Relaxed structures from a DFT study of Ir on Ti's site in Pb2ZrTiO6 (R3m)

They can include metastable forms and reference structures, such as a clean host or a free molecule. Learned potentials proposed many of the starting structures, and made any amorphous part.

A periodic cell (IrO36Pb12Ti5Zr6, charge +1, atomic moments summing to 1.8 μB), relaxed in r2SCAN with forces of up to 0.12 eV/Å left:
60
Lattice="5.7339 -6.621 -4.7477 -2.867 8.2762 -4.7477 5.7339 6.621 4.7477" pbc="T T T"
O 4.148 2.538 -7.598
Ir 2.891 1.686 -6.364
O 5.719 -1.635 -5.307
O 4.437 0.969 -5.321
O 4.304 5.803 -5.313
O 1.413 5.893 -5.255
O 7.144 5.892 -5.257
O 1.646 0.834 -5.234
O 2.906 3.335 -5.243
Pb 5.697 3.328 -4.821
Zr 5.682 0.04 -3.884
Zr 2.851 4.951 -3.91
Zr 8.602 4.98 -3.905
O 7.146 -0.944 -2.88
O 0.149 1.769 -2.894
O 7.132 4.128 -2.85
O 3.042 6.743 -2.882
O 8.725 6.733 -2.857
O 4.138 9.223 -2.914
O 4.154 -0.783 -2.842
O 5.838 1.788 -2.836
O 1.346 4.201 -2.822
O 4.442 4.173 -2.845
O 1.434 8.966 -2.814
O 7.165 9.045 -2.751
Pb 2.657 1.558 -2.557
Pb 5.584 6.514 -2.564
Pb 5.956 -3.212 -2.527
Pb 8.489 1.772 -2.477
Pb 0.065 6.607 -2.472
Ti 2.927 -1.656 -1.532
Ti 8.646 -1.628 -1.502
Ti -0.02 3.333 -1.51
Ti 5.709 3.316 -1.511
Ti 2.863 8.304 -1.525
O 2.691 0.047 -0.567
O 10.058 2.468 -0.561
O 7.216 2.597 -0.558
O 5.782 5.03 -0.579
O 4.415 7.584 -0.609
O 2.867 9.961 -0.576
O 4.273 12.472 -0.58
O 8.449 0.029 -0.546
O 4.374 2.501 -0.474
O 1.442 2.563 -0.546
O 1.547 7.376 -0.536
Pb 0.179 -0.096 -0.243
Pb 5.868 -0.012 -0.094
Pb 2.702 4.964 -0.092
Pb 8.466 4.957 -0.1
Pb 5.701 9.918 -0.075
Zr 2.946 1.68 0.823
Zr 5.628 6.608 0.841
Zr 8.676 1.658 0.854
O 2.79 3.407 1.899
O 8.515 3.456 1.884
O 4.146 5.827 1.905
O 7.188 5.811 1.875
O 4.376 10.655 1.85
Pb 5.936 3.25 2.216

A periodic cell (IrO78Pb26Ti12Zr13, charge +1, atomic moments summing to 1.8 μB), relaxed in r2SCAN:
130
Lattice="11.4679 -3.3105 4.7477 8.6009 1.6552 -9.4954 2.867 8.2762 9.4954" pbc="T T T"
O 9.921 2.469 -7.606
Ir 8.63 1.652 -6.376
O 7.326 0.826 -5.296
O 12.974 0.772 -5.309
O 10.151 0.9 -5.329
O 8.668 3.321 -5.294
Pb 11.427 3.265 -4.786
Zr 11.481 0 -3.88
Zr 17.244 -0.017 -3.885
Zr 8.62 4.945 -3.881
O 12.961 -0.955 -2.876
O 15.649 -0.8 -2.911
O 5.834 1.744 -2.903
O 11.539 1.751 -2.86
O 17.204 1.764 -2.899
O 7.078 4.131 -2.868
O 10.151 4.101 -2.861
O 12.829 4.12 -2.854
O 18.695 -0.88 -2.806
Pb 8.544 1.606 -2.478
Pb 14.397 1.628 -2.462
Pb 11.461 6.547 -2.46
Ti 14.348 -1.651 -1.522
Ti 5.751 3.298 -1.52
Ti 11.488 3.282 -1.503
Ti 17.221 3.299 -1.519
O 2.764 -0.009 -0.565
O 8.578 -0.001 -0.59
O 14.331 -0.005 -0.59
O 4.322 2.423 -0.579
O 7.192 2.489 -0.59
O 10.067 2.464 -0.56
O 15.797 2.453 -0.582
O 18.664 2.508 -0.582
O 11.474 4.971 -0.565
O 17.198 4.967 -0.591
O 10.068 7.48 -0.575
O 12.891 7.467 -0.583
O 12.924 2.496 -0.548
Pb 8.622 4.951 -0.061
Pb 5.782 -0.022 -0.045
Pb 11.483 0.022 -0.043
Pb 17.201 -0.006 -0.049
Pb 14.35 4.934 -0.046
Zr 2.915 1.657 0.847
Zr 14.352 1.649 0.868
Zr 8.621 1.655 0.859
Zr 11.485 6.594 0.86
O 7.077 0.793 1.848
O 11.517 -1.57 1.877
O 4.374 0.743 1.881
O 10.121 0.749 1.866
O 15.852 0.709 1.857
O 12.826 0.778 1.866
O 2.892 3.397 1.863
O 8.606 3.414 1.864
O 14.394 3.396 1.871
O 20.126 3.404 1.859
O 9.964 5.744 1.86
O 13 5.702 1.857
O 18.727 5.708 1.858
O 7.288 5.785 1.858
O 15.689 5.767 1.866
O 11.557 8.363 1.873
Pb 8.443 8.157 2.23
Pb 8.614 -1.661 2.297
Pb 14.302 -1.634 2.287
Pb 5.765 3.286 2.312
Pb 11.497 3.312 2.297
Pb 17.244 3.303 2.292
Pb 14.416 8.212 2.302
Ti 5.763 -0.007 3.241
Ti 11.474 -0.006 3.242
Ti 8.615 4.951 3.233
Ti 14.355 4.957 3.236
Ti 20.087 4.962 3.236
O 8.622 6.643 4.15
O 10.063 -0.862 4.171
O 7.223 -0.802 4.157
O 12.925 -0.819 4.169
O 17.194 1.635 4.17
O 5.757 1.658 4.164
O 11.473 1.653 4.164
O 7.183 4.144 4.158
O 12.931 4.11 4.165
O 18.669 4.098 4.153
O 4.337 4.175 4.166
O 10.061 4.16 4.164
O 15.801 4.152 4.173
O 14.338 6.615 4.162
O 20.048 6.616 4.173
Pb 8.598 1.637 4.7
Pb 14.321 1.655 4.698
Pb 5.673 6.576 4.698
Pb 11.461 6.61 4.698
Pb 17.226 6.646 4.689
Zr 5.733 3.296 5.622
Zr 11.477 3.311 5.606
Zr 17.193 3.293 5.591
Zr 8.568 8.251 5.611
O 7.27 2.441 6.609
O 9.963 2.438 6.613
O 12.982 2.403 6.606
O 15.682 2.452 6.615
O 5.762 5.074 6.611
O 11.495 5.073 6.597
O 17.337 5.053 6.608
O 4.372 7.386 6.617
O 7.075 7.448 6.637
O 10.128 7.399 6.593
O 12.814 7.419 6.6
Pb 14.334 4.997 7.04
Pb 11.511 0.074 7.05
Pb 8.607 4.927 7.051
Ti 14.359 1.656 7.98
Ti 5.747 6.605 7.982
Ti 11.475 6.618 7.973
O 12.917 0.831 8.909
O 14.345 3.311 8.909
O 7.177 5.809 8.918
O 10.047 5.783 8.902
O 12.934 5.815 8.892
O 15.822 5.754 8.908
O 18.721 5.85 8.888
Pb 2.971 8.177 9.271
Pb 11.488 3.282 9.454
Zr 14.341 4.966 10.346
Zr 8.624 4.951 10.356
O 12.82 4.127 11.372
O 8.647 6.709 11.362

A periodic cell (IrO36Pb12Ti5Zr6, charge +3, atomic moments summing to 1.8 μB), relaxed in r2SCAN with forces of up to 0.50 eV/Å left:
60
Lattice="5.7339 -6.621 -4.7477 -2.867 8.2762 -4.7477 5.7339 6.621 4.7477" pbc="T T T"
O 4.191 2.442 -7.523
Ir 2.868 1.66 -6.35
O 5.726 -1.646 -5.302
O 4.222 0.84 -5.327
O 2.892 3.236 -5.274
O 1.432 5.783 -5.32
O 4.312 5.778 -5.297
O 7.174 5.805 -5.281
Pb 5.783 3.345 -4.774
Zr 5.787 0.017 -3.87
Zr 2.863 4.946 -3.903
Zr 8.603 4.981 -3.865
O 4.252 -0.911 -2.876
O 5.688 1.773 -2.862
O 7.092 4.074 -2.864
O 1.314 4.153 -2.853
O 2.865 6.69 -2.863
O 1.515 9.031 -2.858
O 4.205 9.06 -2.853
O 7.202 -0.935 -2.835
O 4.414 4.17 -2.847
O 8.583 6.764 -2.832
O 7.275 9.07 -2.759
Pb 5.756 -3.086 -2.493
Pb 0.204 6.528 -2.483
Pb 5.55 6.492 -2.487
Pb 2.853 1.602 -2.443
Pb 8.646 1.727 -2.446
Ti 2.85 -1.662 -1.49
Ti 8.629 -1.658 -1.477
Ti 0.008 3.313 -1.487
Ti 5.739 3.288 -1.496
Ti 2.875 8.311 -1.492
O 2.836 0.007 -0.562
O 5.734 4.974 -0.559
O 1.428 7.452 -0.558
O 4.316 7.461 -0.569
O 7.253 7.462 -0.571
O 8.641 -0.007 -0.531
O 10.062 2.443 -0.535
O 1.418 2.458 -0.543
O 4.302 2.484 -0.531
O 7.169 2.476 -0.541
O 2.86 9.943 -0.541
O 4.302 12.422 -0.542
Pb 5.735 0.014 -0.056
Pb 2.885 4.928 -0.047
Pb 8.602 4.964 -0.006
Pb 5.681 9.949 -0.03
Zr 2.896 1.665 0.873
Zr 8.576 1.656 0.865
Zr 5.698 6.606 0.862
O 2.899 3.413 1.884
O 8.555 3.426 1.857
O 4.231 5.772 1.927
O 7.253 5.789 1.896
O 5.755 8.366 1.894
O 4.355 10.668 1.888
Pb 5.744 3.311 2.289
Pb 5.723 6.657 4.458

A periodic cell (IrO78Pb26Ti12Zr13, charge +3, atomic moments summing to 1.8 μB), relaxed in r2SCAN with forces of up to 0.12 eV/Å left:
130
Lattice="11.4679 -3.3105 4.7477 8.6009 1.6552 -9.4954 2.867 8.2762 9.4954" pbc="T T T"
O 9.927 2.432 -7.555
Ir 8.6 1.66 -6.376
O 9.972 0.829 -5.347
O 12.882 0.829 -5.325
O 15.774 0.817 -5.307
O 7.242 0.86 -5.333
O 8.593 3.241 -5.323
Pb 11.52 3.346 -4.764
Zr 11.501 -0.008 -3.856
Zr 17.182 0.014 -3.876
Zr 8.603 4.993 -3.853
O 12.983 -0.891 -2.863
O 15.678 -0.872 -2.88
O 5.74 1.757 -2.884
O 11.459 1.755 -2.875
O 17.19 1.754 -2.874
O 7.078 4.105 -2.868
O 10.129 4.108 -2.87
O 12.822 4.086 -2.869
O 18.738 -0.857 -2.811
Pb 8.605 1.64 -2.436
Pb 14.339 1.669 -2.428
Pb 11.465 6.613 -2.445
Ti 14.344 -1.646 -1.488
Ti 5.744 3.298 -1.502
Ti 11.458 3.306 -1.497
Ti 17.191 3.305 -1.491
O 8.603 0.016 -0.58
O 14.352 -0.001 -0.559
O 4.282 2.473 -0.566
O 7.159 2.475 -0.567
O 10.027 2.491 -0.562
O 12.897 2.478 -0.567
O 15.775 2.469 -0.56
O 18.648 2.461 -0.58
O 17.212 4.96 -0.559
O 10.056 7.478 -0.562
O 12.871 7.481 -0.55
O 2.808 0.002 -0.548
O 11.47 4.974 -0.55
Pb 5.744 -0.002 -0.035
Pb 11.458 0.012 -0.028
Pb 17.161 0.027 -0.011
Pb 8.596 4.955 -0.035
Pb 14.325 4.977 -0.033
Zr 2.893 1.666 0.862
Zr 8.597 1.657 0.888
Zr 14.319 1.666 0.887
Zr 11.461 6.603 0.868
Zr 17.224 6.609 0.87
O 11.462 -1.577 1.9
O 4.384 0.789 1.882
O 7.078 0.755 1.881
O 10.111 0.766 1.886
O 12.814 0.768 1.892
O 15.853 0.77 1.865
O 2.873 3.402 1.87
O 8.581 3.42 1.882
O 14.34 3.428 1.878
O 20.08 3.412 1.885
O 9.945 5.75 1.874
O 12.971 5.748 1.88
O 7.258 5.797 1.884
O 15.654 5.808 1.878
O 18.735 5.753 1.892
O 11.464 8.404 1.918
Pb 8.417 8.159 2.249
Pb 8.619 -1.643 2.307
Pb 14.318 -1.642 2.301
Pb 5.733 3.304 2.321
Pb 11.466 3.321 2.309
Pb 17.215 3.29 2.314
Pb 14.513 8.18 2.27
Ti 14.326 4.965 3.247
Ti 5.739 0.012 3.253
Ti 11.465 0.002 3.252
Ti 8.596 4.965 3.251
Ti 20.07 4.974 3.263
O 10.047 -0.865 4.19
O 12.875 -0.865 4.197
O 17.188 1.649 4.177
O 5.737 1.654 4.19
O 11.458 1.652 4.183
O 4.29 4.128 4.191
O 10.026 4.145 4.186
O 12.895 4.147 4.184
O 18.641 4.139 4.187
O 7.155 4.154 4.18
O 15.769 4.154 4.173
O 8.603 6.646 4.169
O 14.323 6.643 4.167
O 20.114 6.623 4.202
Pb 14.322 1.637 4.708
Pb 8.601 1.657 4.72
Pb 5.705 6.61 4.725
Pb 11.471 6.611 4.734
Pb 17.219 6.607 4.708
Zr 5.748 3.322 5.642
Zr 11.463 3.327 5.611
Zr 17.169 3.296 5.609
Zr 8.558 8.26 5.641
O 7.273 2.443 6.634
O 9.986 2.386 6.635
O 12.94 2.378 6.627
O 15.653 2.438 6.625
O 5.723 5.076 6.638
O 11.463 5.081 6.61
O 17.25 5.058 6.623
O 4.365 7.41 6.646
O 7.075 7.413 6.648
O 10.117 7.411 6.607
O 12.811 7.411 6.605
Pb 11.465 0.2 7.019
Pb 8.589 4.979 7.072
Pb 14.34 4.979 7.057
Ti 14.342 1.649 7.998
Ti 5.716 6.62 8.016
Ti 11.466 6.638 7.993
O 12.885 0.801 8.909
O 14.319 3.305 8.92
O 7.155 5.798 8.937
O 10.03 5.809 8.925
O 12.9 5.8 8.91
O 15.777 5.783 8.916
O 18.663 5.798 8.915
Pb 11.485 3.333 9.471
Zr 14.334 4.97 10.351
O 12.83 4.103 11.392
O 8.543 6.71 11.383
Pb 14.329 4.977 13.952

A periodic cell (IrO36Pb12Ti5Zr6, atomic moments summing to 0.9 μB), relaxed in r2SCAN with forces of up to 0.43 eV/Å left:
60
Lattice="5.7339 -6.621 -4.7477 -2.867 8.2762 -4.7477 5.7339 6.621 4.7477" pbc="T T T"
O 4.219 2.446 -7.579
Ir 2.867 1.635 -6.349
O 5.71 -1.671 -5.296
O 4.32 0.839 -5.259
O 1.428 5.816 -5.296
O 4.313 5.808 -5.286
O 7.187 5.819 -5.314
O 2.868 3.335 -5.216
Pb 0.063 3.268 -4.788
Pb 5.675 3.262 -4.791
Zr 5.739 -0.003 -3.888
Zr 2.868 4.917 -3.885
Zr 8.598 4.926 -3.878
O 4.201 -0.872 -2.862
O 7.22 -0.931 -2.856
O 7.081 4.05 -2.86
O 2.853 6.702 -2.864
O 8.598 6.666 -2.873
O 1.505 9.019 -2.87
O 4.214 9.032 -2.87
O 5.695 1.744 -2.844
O 1.301 4.139 -2.837
O 4.4 4.127 -2.827
O 7.234 9.056 -2.815
Pb 2.914 1.59 -2.462
Pb 5.666 6.52 -2.452
Pb 5.792 -3.249 -2.43
Pb 8.655 1.7 -2.439
Pb 0.093 6.542 -2.448
Ti 2.872 -1.686 -1.513
Ti 8.616 -1.647 -1.499
Ti 0.01 3.285 -1.488
Ti 5.745 3.279 -1.493
Ti 2.871 8.278 -1.509
O 2.822 0.002 -0.582
O 8.618 0.003 -0.567
O 1.44 7.428 -0.551
O 4.289 7.433 -0.563
O 2.856 9.927 -0.583
O 4.285 12.43 -0.556
O 1.42 2.474 -0.542
O 4.302 2.456 -0.546
O 7.169 2.475 -0.54
O 10.026 2.477 -0.543
O 5.721 4.944 -0.548
O 7.149 7.45 -0.512
Pb 8.619 4.962 -0.059
Pb 5.747 -0.031 -0.032
Pb 2.883 4.96 -0.033
Zr 2.872 1.64 0.864
Zr 8.614 1.637 0.878
Zr 5.749 6.616 0.851
O 2.878 3.397 1.884
O 8.58 3.412 1.88
O 4.215 5.746 1.885
O 7.23 5.734 1.898
O 5.72 8.361 1.907
O 4.349 10.646 1.885
Pb 5.732 3.317 2.298
Pb 5.776 6.512 4.594

A periodic cell (IrO78Pb26Ti12Zr13, atomic moments summing to 0.9 μB), relaxed in r2SCAN with forces of up to 0.16 eV/Å left:
130
Lattice="11.4679 -3.3105 4.7477 8.6009 1.6552 -9.4954 2.867 8.2762 9.4954" pbc="T T T"
O 9.965 2.437 -7.583
Ir 8.616 1.629 -6.365
O 7.159 0.827 -5.276
O 10.075 0.829 -5.28
O 12.921 0.79 -5.315
O 15.789 0.8 -5.306
O 8.617 3.339 -5.236
Pb 11.412 3.257 -4.771
Zr 11.478 -0.014 -3.87
Zr 17.218 -0.017 -3.872
Zr 8.614 4.925 -3.862
O 12.995 -0.902 -2.87
O 15.697 -0.892 -2.871
O 17.208 1.738 -2.864
O 12.829 4.069 -2.85
O 18.725 -0.878 -2.83
O 5.736 1.734 -2.844
O 11.49 1.733 -2.844
O 7.08 4.088 -2.834
O 10.145 4.085 -2.837
Pb 8.622 1.633 -2.445
Pb 14.347 1.642 -2.425
Pb 11.474 6.575 -2.434
Ti 14.351 -1.665 -1.496
Ti 5.749 3.285 -1.488
Ti 11.486 3.284 -1.485
Ti 17.209 3.289 -1.493
O 2.849 -0.018 -0.562
O 8.612 -0.02 -0.569
O 14.344 -0.018 -0.566
O 7.178 2.458 -0.556
O 10.044 2.46 -0.557
O 15.772 2.469 -0.564
O 17.2 4.955 -0.569
O 10.067 7.444 -0.565
O 12.894 7.453 -0.57
O 4.303 2.456 -0.543
O 12.921 2.464 -0.549
O 18.646 2.494 -0.549
O 11.491 4.946 -0.548
Pb 5.749 -0.025 -0.026
Pb 11.491 -0.011 -0.025
Pb 17.286 -0.047 -0.023
Pb 8.608 4.928 -0.027
Pb 14.358 4.925 -0.025
Zr 2.885 1.638 0.879
Zr 8.615 1.627 0.879
Zr 14.365 1.622 0.89
Zr 11.484 6.578 0.88
Zr 17.223 6.593 0.882
O 11.481 -1.583 1.889
O 7.093 0.741 1.877
O 10.132 0.749 1.883
O 15.864 0.748 1.901
O 4.396 0.753 1.883
O 12.831 0.751 1.884
O 2.879 3.392 1.888
O 8.599 3.383 1.882
O 14.366 3.385 1.884
O 20.09 3.394 1.891
O 7.27 5.735 1.886
O 9.953 5.711 1.879
O 13.006 5.707 1.882
O 15.69 5.74 1.884
O 18.74 5.724 1.884
O 11.482 8.311 1.885
Pb 8.624 -1.677 2.323
Pb 14.363 -1.668 2.317
Pb 5.746 3.286 2.33
Pb 11.487 3.276 2.323
Pb 17.229 3.266 2.321
Pb 8.577 8.205 2.329
Pb 14.395 8.205 2.323
Ti 5.751 -0.019 3.256
Ti 11.482 -0.025 3.259
Ti 8.614 4.932 3.255
Ti 14.348 4.933 3.252
Ti 20.082 4.935 3.253
O 10.049 -0.863 4.183
O 12.911 -0.862 4.186
O 5.755 1.63 4.182
O 11.481 1.632 4.184
O 17.208 1.63 4.202
O 4.322 4.128 4.183
O 7.176 4.109 4.181
O 10.049 4.109 4.18
O 12.913 4.108 4.181
O 15.787 4.112 4.182
O 18.65 4.113 4.187
O 8.601 6.591 4.189
O 14.357 6.592 4.185
O 20.103 6.599 4.184
Pb 8.611 1.641 4.73
Pb 14.343 1.632 4.727
Pb 5.756 6.599 4.728
Pb 11.482 6.613 4.726
Pb 17.218 6.602 4.728
Zr 5.732 3.283 5.634
Zr 11.48 3.291 5.635
Zr 17.209 3.289 5.631
Zr 8.619 8.264 5.627
O 7.263 2.417 6.627
O 9.958 2.418 6.632
O 12.992 2.407 6.635
O 15.687 2.421 6.63
O 5.744 5.047 6.629
O 17.228 5.045 6.63
O 11.48 5.051 6.621
O 4.394 7.385 6.636
O 7.095 7.389 6.635
O 10.133 7.38 6.628
O 12.825 7.384 6.626
Pb 11.49 0.002 7.103
Pb 8.609 4.948 7.065
Pb 14.352 4.957 7.063
Ti 14.356 1.639 8.005
Ti 5.752 6.601 8
Ti 11.48 6.603 7.999
O 12.916 0.838 8.949
O 14.359 3.301 8.926
O 7.177 5.779 8.935
O 10.041 5.775 8.928
O 12.915 5.773 8.925
O 15.778 5.78 8.924
O 18.647 5.768 8.929
Pb 2.894 8.191 9.358
Pb 11.489 3.268 9.479
Zr 14.352 4.948 10.368
O 12.84 4.075 11.386
O 8.602 6.694 11.379

A periodic cell (IrO36Pb12Ti5Zr6, atomic moments summing to 0.9 μB), relaxed in r2SCAN with forces of up to 0.18 eV/Å left:
60
Lattice="5.7339 -6.621 -4.7477 -2.867 8.2762 -4.7477 5.7339 6.621 4.7477" pbc="T T T"
O 4.134 2.583 -7.545
Ir 2.849 1.645 -6.343
O 4.293 0.748 -5.304
O 1.382 5.726 -5.321
O 4.336 5.679 -5.261
O 7.128 5.711 -5.342
O 5.591 -1.821 -5.061
Pb 3.121 -1.627 -4.998
O 2.77 3.204 -5.003
Pb 0.209 3.433 -4.96
Pb 5.94 3.374 -5.026
Zr 5.795 0.027 -3.924
Zr 2.923 4.972 -3.925
Zr 8.656 4.992 -3.922
O 5.616 1.806 -2.89
O 8.547 6.722 -2.923
O 2.766 6.778 -2.927
O 4.09 -0.738 -2.813
O 1.215 4.232 -2.787
O 6.944 4.234 -2.825
O 4.109 9.195 -2.799
Pb 3.141 1.8 -2.692
Pb 6.01 -3.209 -2.615
O 7.033 -0.885 -2.623
Pb 8.846 1.785 -2.606
O 4.194 4.138 -2.6
Pb 0.229 6.774 -2.61
O 1.307 9.05 -2.621
O 7.093 9.102 -2.62
Pb 5.88 6.542 -2.546
Ti 2.942 -1.621 -1.556
Ti 8.668 -1.626 -1.542
Ti 0.059 3.334 -1.535
Ti 5.801 3.304 -1.523
Ti 2.936 8.303 -1.547
O 1.368 2.382 -0.566
O 7.136 2.427 -0.563
O 4.267 7.358 -0.595
O 4.339 12.214 -0.55
O 10.035 2.342 -0.527
O 4.327 2.372 -0.523
O 1.467 7.276 -0.535
O 7.202 7.322 -0.5
O 8.462 -0.127 -0.361
O 5.627 4.875 -0.389
O 2.735 -0.147 -0.345
Pb 0.263 0.098 -0.301
Pb 3.097 5.04 -0.252
O 2.721 9.773 -0.343
Pb 5.982 0.014 -0.247
Zr 2.937 1.683 0.822
Zr 8.667 1.659 0.847
Zr 5.79 6.649 0.849
O 2.742 3.456 1.837
O 8.482 3.466 1.814
O 4.1 5.872 1.923
O 5.6 8.402 1.869
Pb 6.005 3.415 2.143
O 4.177 10.678 2.112
O 7.021 5.742 2.153

A periodic cell (IrO36Pb12Ti5Zr6, charge +2, atomic moments summing to 2.7 μB), relaxed in r2SCAN with forces of up to 0.44 eV/Å left:
60
Lattice="5.7339 -6.621 -4.7477 -2.867 8.2762 -4.7477 5.7339 6.621 4.7477" pbc="T T T"
O 4.134 2.439 -7.561
Ir 2.838 1.617 -6.341
O 5.674 -1.696 -5.294
O 4.242 0.862 -5.289
O 2.77 3.208 -5.28
O 4.277 5.728 -5.301
O 1.406 5.784 -5.295
O 7.143 5.798 -5.27
Pb 5.785 3.312 -4.796
Zr 5.702 -0.009 -3.88
Zr 2.855 4.907 -3.894
Zr 8.597 4.952 -3.874
O 7.148 -0.988 -2.86
O 4.192 -0.908 -2.853
O 5.778 1.738 -2.855
O 1.285 4.137 -2.853
O 7.067 4.094 -2.864
O 2.861 6.658 -2.868
O 1.437 8.938 -2.857
O 4.138 9.067 -2.858
O 4.378 4.084 -2.844
O 8.62 6.705 -2.803
O 7.206 8.967 -2.803
Pb 5.734 -3.125 -2.503
Pb 2.717 1.561 -2.471
Pb 8.526 1.689 -2.454
Pb 5.588 6.454 -2.482
Pb 0.191 6.559 -2.502
Ti 2.837 -1.698 -1.497
Ti 8.593 -1.684 -1.477
Ti 5.683 3.249 -1.501
Ti -0.045 3.299 -1.504
Ti 2.853 8.274 -1.497
O 2.73 -0.025 -0.571
O 5.699 4.939 -0.562
O 1.424 7.372 -0.562
O 4.295 7.458 -0.567
O 4.292 12.334 -0.558
O 8.511 -0.038 -0.54
O 4.309 2.418 -0.516
O 10.062 2.351 -0.545
O 1.401 2.454 -0.548
O 7.173 2.491 -0.544
O 7.216 7.391 -0.548
O 2.763 9.904 -0.545
Pb 5.722 -0.035 -0.061
Pb 2.795 4.925 -0.044
Pb 8.516 4.912 -0.041
Pb 5.695 9.916 -0.033
Zr 2.863 1.634 0.869
Zr 8.556 1.619 0.874
Zr 5.647 6.569 0.86
O 2.871 3.378 1.887
O 8.569 3.378 1.875
O 7.194 5.703 1.885
O 4.166 5.754 1.926
O 5.834 8.316 1.891
O 4.316 10.578 1.889
Pb 5.728 3.297 2.296
Pb 5.711 6.708 4.508

A periodic cell (IrO78Pb26Ti12Zr13, charge +2, atomic moments summing to 2.7 μB), relaxed in r2SCAN:
130
Lattice="11.4679 -3.3105 4.7477 8.6009 1.6552 -9.4954 2.867 8.2762 9.4954" pbc="T T T"
O 9.927 2.455 -7.581
Ir 8.607 1.66 -6.366
O 7.238 0.836 -5.322
O 12.909 0.814 -5.322
O 15.79 0.833 -5.308
O 10.006 0.883 -5.317
O 8.582 3.256 -5.312
Pb 11.517 3.337 -4.767
Zr 11.49 0 -3.864
Zr 17.19 0.014 -3.871
Zr 8.612 4.988 -3.859
O 12.974 -0.903 -2.87
O 15.673 -0.857 -2.878
O 5.791 1.759 -2.879
O 11.513 1.758 -2.866
O 17.216 1.753 -2.869
O 7.075 4.127 -2.866
O 10.13 4.089 -2.872
O 12.824 4.109 -2.866
O 18.725 -0.9 -2.83
Pb 8.546 1.631 -2.45
Pb 14.322 1.672 -2.433
Pb 11.474 6.612 -2.441
Ti 14.346 -1.641 -1.492
Ti 5.74 3.31 -1.502
Ti 11.456 3.303 -1.495
Ti 17.202 3.306 -1.491
O 8.587 0.015 -0.575
O 14.329 0.007 -0.568
O 4.296 2.465 -0.566
O 7.173 2.492 -0.567
O 10.045 2.479 -0.554
O 12.909 2.498 -0.557
O 15.784 2.471 -0.556
O 18.658 2.485 -0.572
O 11.457 4.978 -0.554
O 17.209 4.967 -0.565
O 10.059 7.482 -0.556
O 12.893 7.459 -0.561
O 2.81 0.002 -0.55
Pb 5.749 -0.004 -0.037
Pb 11.467 0.012 -0.032
Pb 17.183 0.026 -0.027
Pb 8.612 4.963 -0.037
Pb 14.334 4.962 -0.032
Zr 2.894 1.665 0.871
Zr 8.606 1.659 0.884
Zr 14.332 1.663 0.888
Zr 11.475 6.616 0.869
O 11.48 -1.574 1.898
O 15.847 0.745 1.871
O 4.38 0.772 1.884
O 7.077 0.776 1.881
O 10.112 0.758 1.889
O 12.815 0.777 1.89
O 2.885 3.41 1.87
O 8.602 3.421 1.879
O 14.364 3.417 1.885
O 20.101 3.41 1.888
O 12.975 5.723 1.873
O 18.735 5.74 1.884
O 7.265 5.784 1.88
O 9.952 5.761 1.875
O 15.665 5.8 1.88
O 11.498 8.393 1.922
Pb 8.622 -1.651 2.309
Pb 14.315 -1.638 2.307
Pb 5.742 3.31 2.32
Pb 11.48 3.328 2.306
Pb 17.222 3.303 2.315
Pb 8.461 8.179 2.267
Pb 14.51 8.203 2.268
Ti 11.469 0.009 3.25
Ti 8.608 4.964 3.246
Ti 14.335 4.971 3.25
Ti 5.751 0.014 3.253
Ti 20.08 4.975 3.261
O 10.063 -0.877 4.191
O 12.889 -0.861 4.188
O 5.73 1.657 4.191
O 11.461 1.651 4.187
O 17.181 1.654 4.18
O 4.307 4.143 4.187
O 7.17 4.143 4.173
O 12.909 4.135 4.184
O 18.649 4.135 4.183
O 10.042 4.154 4.183
O 15.779 4.163 4.184
O 8.604 6.641 4.172
O 14.321 6.642 4.168
O 20.097 6.627 4.194
Pb 8.611 1.662 4.726
Pb 14.336 1.657 4.711
Pb 5.71 6.614 4.723
Pb 11.464 6.616 4.714
Pb 17.213 6.618 4.707
Zr 5.755 3.324 5.64
Zr 11.472 3.332 5.616
Zr 17.187 3.306 5.615
Zr 8.574 8.269 5.632
O 7.273 2.438 6.631
O 9.983 2.409 6.632
O 12.954 2.39 6.628
O 15.667 2.447 6.625
O 5.747 5.081 6.631
O 11.476 5.08 6.618
O 17.263 5.063 6.627
O 4.375 7.403 6.639
O 7.083 7.43 6.646
O 10.126 7.411 6.612
O 12.819 7.415 6.617
Pb 11.485 0.184 7.017
Pb 8.602 4.975 7.069
Pb 14.345 4.991 7.057
Ti 14.351 1.657 7.996
Ti 5.731 6.624 8.01
Ti 11.473 6.634 7.992
O 12.902 0.809 8.916
O 14.331 3.309 8.924
O 7.17 5.808 8.936
O 10.037 5.8 8.926
O 12.911 5.808 8.919
O 15.784 5.783 8.918
O 18.667 5.816 8.922
Pb 11.492 3.324 9.466
Zr 8.627 4.955 10.366
Zr 14.341 4.971 10.356
O 12.829 4.11 11.391
O 8.576 6.714 11.38
Pb 14.346 5.018 14.007
